Computed values

## 6H-germanium carbide, initially P63mc, polymorph 1
GFN1-xTB (tight binding) results
calculated smallest direct gap: 3.018 eV

## ordered Mg0.25Zn0.75O in P3m1, +1.6% isotropic strain within the (0001) plane
GW (G0W0@PBEsol) results
calculated smallest direct gap: 2.528 eV
measured: Mg0.25Zn0.75O (alloy, wurtzite, P63mc): band gap 3.8 eV (film, 300 K, optical absorption)

## Hg2Zn3S4Se in R3m
HSE06 results
calculated smallest direct gap: 1.382 eV

## ordered ZnS0.4Te0.6 in R3m, -1.5% uniaxial deformation along [1-100]
PBEsol results
calculated smallest direct gap: 0.214 eV

## AlGa5P6 in P3m1, -1% uniaxial deformation along [1-100]
HSE06@PBE results
calculated smallest direct gap: 2.166 eV

## HfTiO4 in P2/c
mBJ results
calculated smallest direct gap: 4.019 eV

## chalcopyrite copper aluminum disulfide
HSE06 results
calculated smallest direct gap: 2.667 eV
measured: band gap 3.5 eV (optical absorption and thermoreflectance)

## Ga2Ru in Fddd
HSEsol results
calculated smallest direct gap: 1.490 eV